DFT results

BiTeTh in P4/nmm, (001)-oriented surface / r2SCAN / surface formation energy 0.42 J/m²
Ir₂Ni in I4/mmm / r2SCAN / mean E_vac for a set of vacancies 1.83 eV
Tb in Fm-3m, no spin / r2SCAN / heat of formation 0.02 eV per atom
ErPr₂Si₂ in P4/mbm, (211)-oriented surface / r2SCAN / surface formation energy 1.18 J/m²
Be₂MgP₂ in P3̄m1, (0001)-oriented surface, sites: 1 / the study of adsorption in the RPA (on RPBE's orbitals and r2SCAN+rVV10's structures) / ΔE_ads of CO at the RPA level -0.23 eV
2-MnP₄ / r2SCAN+rVV10 / rigidity modulus 127 GPa / modulus of elasticity 296 GPa
Ca2InN in Cmcm, (041) surface / r2SCAN / electron work function 3.03 eV
orthorhombic GaO₅ScSr₂ / HSE06 / volume 14.2 Å^3/atom
KLa₅Se₈ in I4̄ / r2SCAN+rVV10 / density 5.97 g cm⁻³ / decomposition energy ΔEd (compound minus competing phases) -10 meV atom⁻¹ / E_coh 5.40 eV per atom
DyFeO₃ in Pnma / r2SCAN / heat of formation -2.84 eV per atom [experimental value: formation enthalpy = -1370 kJ/mol, or -2.839 eV/atom (298.15 K, solid-state electrochemical cells and DSC)]
AsIn₃P₂ in Cc, interstitial As / the study of a defect in DD-RSH-CAM (with r2SCAN+rVV10's lattice and size correction) / donor level below the CBM (DD-RSH-CAM) 0.26 eV / DD-RSH-CAM depth of the defect's deepest level from the nearer band edge 0.35 eV
La₇O₃₀Ta₃W₄ in R3 / r2SCAN+rVV10 / density 7.88 g cm⁻³ / decomposition energy ΔEd (compound minus competing phases) 9 meV atom⁻¹ / E_coh 7.23 eV per atom
S₂SeZn₃ in P3m1 / r2SCAN / clamped-ion permittivity ε∞ computed with the r2SCAN functional 5.75
Al₂Mg₂Po₅ in P3̄m1 / G0W0@r2SCAN / calculated electronic energy gap Eg in the G0W0 approximation 0.45 eV
Au₃CsK₂Sb₂ in R3̄m, (0001)-oriented surface / r2SCAN+rVV10 / ionization potential (IP) 2.94 eV
AgMg2AlSe4 in Pmn21, (010) surface / r2SCAN / surface formation energy 0.44 J/m²
Fe₈Tc in Fmmm, (113)-oriented surface / r2SCAN / surface formation energy 2.62 J/m²
AgMgPd₂ in I4/mmm / PBEsol / density 9.26 g cm⁻³ / decomposition energy ΔEd (compound minus competing phases) -11 meV atom⁻¹ / N(EF) 0.29 per eV per atom
LiAsSe2 in Cc, (010) surface / r2SCAN / adsorption energy of the undissociated H₂ molecule with the r²SCAN meta-GGA -0.07 eV
hexagonal GaP, (101̄0)-oriented surface / the study of adsorption in HSE06+D4 (starting from r2SCAN's structures) / adsorption energy of hydrogen from HSE06 with the D4 dispersion correction 0.29 eV
CrF₄₈In₈P₇ in P1 / r2SCAN / density 3.65 g cm⁻³ / decomposition energy ΔEd (compound minus competing phases) 83 meV atom⁻¹ / E_coh 4.00 eV per atom
Cu2HgSiSe2S2 in C2 / HSE06 / calculated VBM–CBM gap 1.21 eV
HoRh3As2 in C2/m / r2SCAN / density 10.42 g cm⁻³ / decomposition energy ΔEd (compound minus competing phases) -3 meV atom⁻¹ / N(EF) 0.28 per eV per atom
AsCoHLa in P4/nmm / r2SCAN / bulk modulus 85 GPa